First-principles data

Q: What does DFT (r2SCAN) give for In2Hf2O7 (C2/m)?
A: The energy of formation is -2.81 eV per atom.

Task: estimate the PET-OMat-S (machine-learned potential) result for MgAg2SnSe3Te (Cm).
Answer: bulk modulus 41 GPa

Q: What does DFT (r2SCAN) give for W2Co6AlCu3 (I4mm) (remark: doubtful)?
A: The net moment is 0.45 μB per atom.

Q: What does rev-vdW-DF2 give for Ca2SnS3 (Immm) (remark: doubtful: the cell's symmetry or starting geometry may have kept it from a lower structure)?
A: The calculated band gap is 1.57 eV.

Task: estimate the DFT-PBEsol result for SrGa2O4 (strontium gallate) (C2) (on the lattice of SrAl2O4).
Answer: calculated smallest direct gap 3.125 eV

Task: estimate the hybrid DFT (HSE06) result for NbP2 (niobium diphosphide) (C2/m).
Answer: lowest optical phonon at the zone centre (negative if imaginary) 183.3 cm⁻¹

Q: What does DFT-PBEsol give for La6IrO12 (R-3) (remark: without LO-TO splitting)?
A: The top optical phonon is 660 cm⁻¹.

Q: What does hybrid DFT (HSE06) give for Sr5S4Te (I4/m)?
A: The calculated band gap is 3.13 eV.

Task: estimate the SCAN+rVV10 result for HgBe3S2Se2 (Pmm2) (+0.8% biaxial strain in the (001) plane).
Answer: calculated smallest direct gap 1.871 eV

Task: estimate the DFT (r2SCAN) result for Ir2ZnZr (I4/mmm).
Answer: volume 15.6 Å³ per atom

Q: What does DFT (LDA) give for ordered Cd0.75Hg0.25S0.75Te0.25 (Pmm2)?
A: The energy of formation is -0.51 eV per atom.

Q: What does MACE-MPA-0 (machine-learned potential) give for CdAg6Al (P-6m2)?
A: The energy of formation is -0.05 eV per atom.

Task: estimate the HSEsol result for Mo2N (P63/mmc) (remark: without LO-TO splitting).
Answer: top optical phonon 617 cm⁻¹

Task: estimate the DFT-PBEsol result for ordered Ba0.5Sr0.5LaI5 (C2).
Answer: mean electronic relative permittivity 5.517 and long-wavelength refractive index (mean over directions) 2.349

Task: estimate the DFT (r2SCAN) result for Si5CGe4 (R3m) (-1% uniaxial strain along [0001]).
Answer: density of states within about 0.2 eV of the Fermi level 0.050 states/eV per atom, energy relative to the unstrained cell 1.273 meV/atom and uniaxial stress, positive in tension -2.132 GPa

Task: estimate the rVV10 result for 1T-PtS2 (P-3m1) (-1.5% biaxial strain in the (10-10) plane) (remark: without LO-TO splitting).
Answer: top optical phonon 323 cm⁻¹
Measurements on PtS2 (P-3m1) find a highest zone-centre phonon of 343 cm⁻¹ (film, Raman).

Q: What does PBEsol+DMFT give for La2NiGa3 (Pmm2)?
A: The largest lasting moment of a d shell in the paramagnet is 0.092 μB, the largest instantaneous moment of a d shell is 1.026 μB and the mass enhancement of the quasiparticles is 1.113.

Q: What does DFT (r2SCAN) give for HgIn2Se2 (R-3m)?
A: The hole mass (harmonic mean over directions) is 0.281 m_e.

Q: What does r²SCAN+D3(BJ) give for In3Ga4P6As (R3m) (-1.5% biaxial strain in the (0001) plane)?
A: The energy relative to the unstrained cell is 5.499 meV/atom and the mean in-plane stress, positive in tension is -2.655 GPa.

Task: estimate the TM result for BaCuAs2 (Cmcm) (-1% biaxial strain in the (001) plane).
Answer: density of states within about 0.2 eV of the Fermi level 0.338 states/eV per atom

Task: estimate the DFT-PBEsol result for Ge3Si2C3 (Fmm2) (remark: without LO-TO splitting).
Answer: top optical phonon 725 cm⁻¹

Task: estimate the PET-OMat-S (machine-learned potential) result for Zr4N (Cmmm) (remark: without LO-TO splitting).
Answer: top optical phonon 493 cm⁻¹

Task: estimate the optB86b-vdW result for NaLiH6PtO6 (P3) (remark: doubtful).
Answer: hole mass (harmonic mean over directions) 3.041 m_e

Q: What does DFT (r2SCAN) give for L21 Co2FeSi (+2.25% biaxial strain in the (001) plane)?
A: The net moment is 1.50 μB per atom.
When unstrained Co2FeSi (L2_1 Heusler, Fm-3m) is measured, the saturation moment per atom is 1.492 μB (5 K, SQUID magnetometry).